NaBaP3O6N3H3 (C2/m): theory against experiment

### Volume
| source | value | notes |
|---|---|---|
| experiment | 11.78 Å³/atom | diffraction |
| DFT (r2SCAN) | 11.77 Å³/atom | calculated |